Calculated properties

ordered SnTe₀.₅Se₀.₅ (Pmc2₁) was studied in optB88-vdW, where its volume equals 30.9 Å³/atom.

Within DFT (r2SCAN), BaCaPd4Si4 (P4/nmm) is found to have a volume of 19.1 Å³/atom.

Within hybrid DFT (HSE06), Bi₂PdO₄ (P4/ncc) is found to have a volume of 16.1 Å³/atom. When Bi2PdO4 (P4/ncc) is measured, the volume is 15.68 Å³/atom (diffraction).

InS (indium(II) sulfide) (Cm) was studied in DFT-PBEsol, where its volume equals 26.3 Å³/atom. As measured, InS (Pnnm) has a volume of 23.29 Å³/atom (diffraction).

Ta₁₅C₁₃ (C2/m) was studied in DFT (r2SCAN), where its volume equals 11.8 Å³/atom.

SrLaIn₂As₃ (P3m1) was studied in r2SCAN+rVV10, where its volume equals 28.7 Å³/atom.

Within r2SCAN+rVV10, ordered Na₀.₅Li₀.₅Ga₂ (Immm) is found to have a volume of 18.3 Å³/atom.

Within r2SCAN+rVV10, GdSc₂₃Te₁₂S₂₄ (Pmm2) is found to have a volume of 25.1 Å³/atom.